Simulation summary

r²SCAN run on AuInTe2, neutral Te-on-In antisite in a sheet, 32-atom cell finished: electron affinity = 4.36 eV
TM run on CaMnSb2 (P4/nmm), (101) surface, 4.0 Å film (remark: not the ground state; doubtful: it includes the strain energy of another functional's geometry) finished: surface energy = 0.78 J/m²
GGA-PBEsol run on GaInNi12Mn2 (I4/mmm) finished: volume = 11.2 Å³ per atom
r²SCAN run on Y5Ru2O12 (C2/m), Rh substituting for Ru, 1 in 4 finished: net spin moment of the cell = 9 μB, largest spin moment on one atom = 1.692 μB
r²SCAN run on Ge3N4 (I41/amd), Mn substituting for Ge (6-fold site), 1 in 12 finished: substitution energy = -1.15 eV
PBEsol+DMFT run on Fe2YLaCGe2 (Cm), neutral Ge-site vacancy (site 1 of 2), 28-atom cell finished: largest lasting moment of a d shell in the paramagnet = 1.231 μB, largest instantaneous moment of a d shell = 2.080 μB
GGA-PBEsol run on Ga4Ba3Si2 (C2/m), neutral Si-site vacancy, 27-atom cell, from the pure elements finished: formation energy = 1.91 eV
rSCAN run on ordered MgS0.8Se0.2 (100) (I4/mmm), 5.6 Å film finished: ionization potential = 4.24 eV
rVV10 run on AuI (C2/m), nanosheet, 4 layers finished: ionization potential = 4.85 eV
HSE run on Sn2HfS2Se4, neutral S-site vacancy in a sheet, 27-atom cell finished: height between the outermost atoms = 3.506 Å, mean outward shift of the defect site's first shell of neighbours = 0.164 Å, largest shift of a host atom = 0.583 Å
r²SCAN run on NiHf4Ge (100) (I422), 6.5 Å film finished: surface energy = 2.26 J/m²
r2SCAN+SOC run on Ga4Pt5Ba2 (Fmmm), Cd replacing Ga, 1 in 12 finished: density of states within about 0.4 eV of the Fermi level = 0.362 states/eV per atom
GGA-PBEsol run on V4Cr5 (C2/m) finished: density of states within about 0.4 eV of the Fermi level = 0.782 states/eV per atom
r²SCAN run on Mg3CdSn2O8 (Imm2), neutral O vacancy (next to 1 Cd, 1 Mg and 2 Sn), 28-atom cell, from the pure elements finished: formation energy = 4.25 eV
r²SCAN run on Co2ScBSi (100) (I4mm), 5.4 Å film finished: density of states within about 0.2 eV of the Fermi level = 0.678 states/eV per atom
WC run on Ge4S2SeTe (010) (P21/m), 3.9 Å film finished: calculated band gap = 0.83 eV
HISS+SOC run on PdTeO3 (P21/m), nanosheet, 1 layer finished: ionization potential = 6.29 eV
r²SCAN run on Sn2FeZrHf5 (Amm2) finished: density of states within about 0.4 eV of the Fermi level = 0.816 states/eV per atom, energy of mixing from Zr6FeSn2 and Hf6FeSn2 in the P-62m structure = 12.38 meV/atom
r2SCAN+rVV10 run on In5Ti2 (P4/mbm), Mn replacing Ti, 1 in 8 finished: spin polarisation near the Fermi level = 9.20 %, largest spin moment on one atom = 4.043 μB
vdW-DF-C09 run on WMoTa2S3Se5 (Cm) (remark: doubtful: it includes the strain energy of another functional's geometry) finished: formation energy = -0.89 eV per atom
PBEsol+SOC run on 3R β-CuCNS (R3m), Co replacing Cu, 25% Co (remark: doubtful) finished: calculated widest gap near the Fermi level = 1.131 eV [observed: undoped CuCNS (beta, hexagonal (rhombohedral), R3m): band gap = 3.6 eV (powder, UV-visible absorption)]
r²SCAN run on Pd4RhTi5 (P4/mmm), vanadium replacing Ti (site 1 of 3), 1 in 20 (remark: doubtful: the cells may be in different spin or electronic states, so their differences needn't come from the stated change) finished: lattice constant a = 2.845 Å, lattice constant c = 18.87 Å, mean distance from the doped site to its 12 nearest neighbours = 2.791 Å, change in volume per atom = 0.315 %
r²SCAN run on Mn3BaAs3 (P63/m) (remark: doubtful: it relaxed to a cell whose proportions differ from the given one's by over 8%) finished: transverse speed of sound in a polycrystal = 1.930 km/s, elastic Debye temperature = 225.9 K
HSE run on ZnO2 (Pa-3), (001) surface, 9.8 Å film finished: calculated smallest direct gap = 4.052 eV
rVV10 run on AuPSe4 (P-1), Te replacing Se (site 3 of 4), 1 in 24 finished: substitution energy = 0.28 eV
r2SCAN+D3(BJ) run on ordered Zr0.5Ti0.5Zn2 (F-43m), neutral Zn-site vacancy, 24-atom cell (remark: doubtful) finished: net spin moment of the cell = 9.981 μB
GGA-PBEsol run on Ru2Ir (P-3m1), (10-10) surface, 4.7 Å film (remark: doubtful) finished: density of states within about 0.2 eV of the Fermi level = 1.334 states/eV per atom
GGA-PBEsol run on SnTiZr (100) (I4/mmm), 4.0 Å film finished: mean distance to the nearest neighbour = 2.785 Å, distance between the film's outermost nuclei = 2.881 Å, shortest distance between two atoms = 2.630 Å
r²SCAN run on CoIrZrSc (F-43m) finished: density of states within about 0.4 eV of the Fermi level = 0.371 states/eV per atom, spin polarisation near the Fermi level = 55.45 %, largest spin moment on one atom = 1.480 μB
mBEEF run on HfGeO4 (I41/amd) (remark: doubtful: it includes the strain energy of another functional's geometry) finished: formation energy = -2.85 eV per atom
GGA-PBEsol run on B11 AuTi, Zr replacing Au, 1 in 16 finished: density of states within about 0.4 eV of the Fermi level = 0.729 states/eV per atom
LDA run on Cu2YMg2Ge2 (R-3m), Sn replacing Ge, 1 in 8 finished: density of states within about 0.4 eV of the Fermi level = 0.235 states/eV per atom